First-principles data

BeTe [F-43m], -0.5% uniaxial strain along [001] by PET-MAD-S 1.6 (machine-learned potential) → V/N 22.6 Å3/atom
Li2MgZnH6 [R3], at 12 GPa by PBEsol → V/N 7.2 Å3/atom
Ba2CuSe3 [Immm] by optB88-vdW → V/N 30.3 Å3/atom
CaGe [Cmcm], (001) plane strained biaxially by -3% by HSE06 → V/N 23.8 Å3/atom
A15 Mo3Al [Pm-3n] by MS1 → V/N 15.1 Å3/atom
CsYIn2I6 [R3] by MACE-MPA-0 (machine-learned potential) → V/N 53.1 Å3/atom
Zr2VB4 [Immm] by TM → V/N 10.9 Å3/atom
Mg2NiAg [P4/mmm] by rSCAN → V/N 15.8 Å3/atom
Ru3Zn2Ge [P2/m] by HSEsol → V/N 13.1 Å3/atom
InN [F-43m], +1.6% biaxial strain in the (001) plane by vdW-DF2 → V/N 17.4 Å3/atom [measured: unstrained InN (P63mc): volume 15.39 Å³/atom (diffraction)]
Mg2Zn2SSe3 [R3m] by MACE-MPA-0 (machine-learned potential) → V/N 24.5 Å3/atom
I2BrF [C2/m] by PET-MAD-S 1.6+D3(BJ) (machine-learned potential) → V/N 34.1 Å3/atom
scandium sesquisulfide [C2/m] by r2SCAN → V/N 21.3 Å3/atom
In3Ga [Pm-3m] by PET-OMAD-S (machine-learned potential) → V/N 23.8 Å3/atom
Y2TeSe [R3m], uniaxial strain ε = +0.75% along [11-20] by HSE06 → V/N 26.3 Å3/atom
CaRhNiPb2 [I-4m2] by LDA → V/N 21.0 Å3/atom
CsGaTe2 [C2/c] by PBEsol → V/N 39.2 Å3/atom
NaLaIn2Br6 [R3] by PBEsol → V/N 35.6 Å3/atom
Ge3Si5 [I-42m] by GFN1-xTB (tight binding) → V/N 22.8 Å3/atom
AlB2 [P6/mmm], -1% uniaxial strain along [0001] by OFR2 → V/N 8.5 Å3/atom
AlInSbBi [Pmm2] by r2SCAN → V/N 33.7 Å3/atom
SrMgHgN2 [I4mm] by vdW-DF-cx → V/N 16.9 Å3/atom
Ca4SSe3 [Cmmm] by PET-OMat-S (machine-learned potential) → V/N 25.7 Å3/atom
YRh4P3 [P4/mmm] by r2SCAN → V/N 14.9 Å3/atom